DFT results

1. In2Sc3AlN6 [Cm]: SevenNet-l3i5 (machine-learned potential) mean atomic volume 14.2 Å^3/atom
2. SnBiSbTe4 [P21/m]: DFT-LDA mean atomic volume 31.8 Å^3/atom
3. In2AlBP4 [Cm]: DFT (PBEsol) mean atomic volume 20.1 Å^3/atom
4. PbSnSTe [R3m]: DFT-LDA mean atomic volume 27.3 Å^3/atom
5. HgCdTe2 [P-4m2]: Stillinger-Weber (force field) mean atomic volume 33.8 Å^3/atom
6. InGaO3 II: MACE-MPA-0+D3(BJ) (machine-learned potential) mean atomic volume 11.8 Å^3/atom [observed: volume = 11.42 Å³/atom (diffraction)]
7. NaLi2AgCl4 [R3m]: DFT (PBEsol) mean atomic volume 18.8 Å^3/atom
8. FeAlF5 [Immm]: DFT (PBE) mean atomic volume 12.3 Å^3/atom [observed: volume = 11.71 Å³/atom (diffraction)]
9. zinc-blende SnC [F-43m]: DFT (PBE) mean atomic volume 16.6 Å^3/atom
10. BiSeI [Pnma]: r2SCAN meta-GGA mean atomic volume 35.1 Å^3/atom [observed: volume = 32.34 Å³/atom (293 K, diffraction)]
11. OsSe2 [Pa-3]: PET-OMat-S (machine-learned potential) mean atomic volume 18.2 Å^3/atom [observed: volume = 17.52 Å³/atom (diffraction)]
12. ordered In0.5Ga0.5Se [P3m1]: DFT-LDA mean atomic volume 25.8 Å^3/atom